Compound; Space group; Theory; Remark; Magnetic moment [μB per atom]; lab value
Ca3Al2As4; C2/c; r2SCAN+rVV10; -; 0.00; -
BeP2N4; P21/m; PBE; -; 0.00; -
CsMg2F5; I41md; r2SCAN; -; 0.00; -
RbLi2As; Pmmn; r2SCAN; -; 0.00; -
KY5Ag4O10; R-3m; r2SCAN; -; 0.00; -
ZrTiCo2; Fm-3m; r2SCAN; -; 0.47; -
UC2Te; C2/m; r2SCAN; -; 0.00; -
LiFe4VO8; C2/m; r2SCAN+U; -; 0.14; -
Li2FeSiO4; P-42m; r2SCAN+U; -; 0.00; -
Ba7NiIn2; Imm2; r2SCAN; -; 0.00; -
Ni2MnGeO6; C2/m; r2SCAN+rVV10; -; 0.00; -
Fe2NiGa; Imma; PBE; -; 1.21; Fe2NiGa (inverse Heusler, Hg2CuTi type, F-43m): saturation moment per atom 1.222 μB (SQUID magnetometry)
SrGa2H2; P-3m1; r2SCAN; -; 0.00; -
CsNdZnO3; P63/mmc; r2SCAN; 4f moments left out; 0.00; -
Sc3Fe2Si3; Cmcm; r2SCAN; -; 0.00; -
ScGaO3; R-3; PBE; -; 0.00; -